Calculated properties

MACE-MPA-0 (machine-learned potential) run on NbVN [P4/nmm] finished: formation energy from the elements = -0.82 eV per atom
PBEsol run on Ta11W [Cmmm], biaxial ε_∥ = +3%, (001) plane finished: average DOS within approximately ±0.4 eV of the Fermi level = 1.246 states/eV per atom, strain energy = 24.63 meV per atom, avg. in-plane stress (+ = tension) = 6.959 GPa
vdW-DF-C09 run on tin(II) bromide [P-3m1] finished: G_H = 8.76 GPa, VRH Young's modulus = 22.92 GPa, single-crystal elastic constant C11 = 35.29 GPa, single-crystal elastic constant C12 = 12.75 GPa, single-crystal elastic constant C13 = 15.09 GPa
SevenNet-0 (machine-learned potential) run on Zr8C4O [P-4m2] finished: cell volume per atom = 16.1 Å^3/atom
LDA run on MgPb4S2Se3 [R3m] finished: calculated E_g = 0.74 eV
HSE12 run on magnesium telluride [P63/mmc], external pressure of 4 GPa finished: calculated lowest direct band-gap energy E_dir = 1.581 eV, 50th-percentile optical transition energy = 5.981 eV [experiment: MgTe (F-43m) at ambient pressure: band gap = 3.67 eV (2 K)]
r²SCAN run on Hf4N2O5 [I4cm] finished: harmonic average of the effective mass of holes over crystal directions = 1.746 m_0
MACE-MPA-0 (machine-learned potential) run on Sc5RhPd4 [P4/mmm], biaxial ε_∥ = +2%, (100) plane finished: cell volume per atom = 18.2 Å^3/atom